Simulation summary

Crystal; Symmetry; experiment; Theory; Result
Pd8AlBi2; C2/m; -; r2SCAN; ρλ along the worst axis 19.1 ×10⁻¹⁶ Ω m²
Fr4RbP4; Cm; -; r2SCAN+rVV10; energy offset ΔE to the next same-spin valence band 0.53 eV
SrYIrO6; P-31c; -; r2SCAN; "principal EFG component Vzz at the Sr site -0.83 ×10²¹ V/m²; Sr quadrupolar asymmetry parameter ηQ 0.00; modulus of the strontium nuclear quadrupole coupling e²Qq/h 6.12 MHz; highest NQR transition frequency for Sr 1.02 MHz; principal EFG component Vzz at the Y site 6.06 ×10²¹ V/m²; Y quadrupolar asymmetry parameter ηQ 0.00"
WOI3; P42/mnm; -; r2SCAN+U+rVV10 shifted to the HSE06 gap; "calculated optical absorption onset relative to Eg 0.00 eV; photon energy hν at the 10 per micron onset of direct absorption 1.56 eV; α_dir(589 nm) 24 per μm; ideal solar cell efficiency for a 0.5 μm thick absorber with direct absorption only 33.2 %"
TaSbO4; Pna21; band gap = 3.7 eV (powder, diffuse reflectance); HSE06; "calculated direct band gap 4.21 eV; calculated energy gap including spin-orbit interaction 4.16 eV; calculated smallest direct gap including spin–orbit coupling (SOC) 4.16 eV"
Zr5MoN6; C2/m; -; r2SCAN; "plasma frequency 5.39 eV; square root of the mean-square Fermi velocity 5.68 ×10⁵ m/s; electrical resistivity times electron MFP 10.2 ×10⁻¹⁶ Ω m²; lowest plasma frequency ωp 4.50 eV; largest principal value of ωp 6.65 eV; product of resistivity and electron mean free path along the most favourable axis 7.10 ×10⁻¹⁶ Ω m²"
Ba3RhIn3; C2/m; -; r2SCAN; D(EF) 0.58 per eV per atom
ZrNi; Pnma; -; r2SCAN; D(EF) 0.58 per eV per atom